First-principles data

| crystal | space group | system | functional | result | measured |
|---|---|---|---|---|---|
| Au₄Zn | R-3m, rhombohedral | +2.4% biaxial strain in the (0001) plane | DFT-PBE | lattice parameter a 2.999 Å; lattice parameter c 33.87 Å; ρ 16.11 g/cm3; average nearest-neighbor distance ⟨d_NN⟩ 2.793 Å; smallest first-neighbour distance of zinc 2.709 Å; distance from Zn to its farthest first-shell neighbor 2.999 Å | - |
| kesterite Cu₂ZnGeTe₄ | - | +1.6% biaxial strain in the (001) plane, other dimensions held | hybrid DFT (HSE06) | computed VBM–CBM gap 0.5 eV | - |
| LaScIn₂O₆ | P-3m1, trigonal | - | MACE-MPA-0+D3(BJ) (machine-learned potential) | G_Hill 48.17 GPa; aggregate Young's modulus Y (VRH) 130.1 GPa; elastic stiffness c11 209.6 GPa; elastic stiffness c12 130.0 GPa; elastic stiffness c13 111.5 GPa; elastic stiffness c33 189.1 GPa | - |
| Li₂AgIn | F-43m, cubic | - | DFT-PBEsol | volume 17 Å³/atom | volume 17.74 Å³/atom (diffraction) |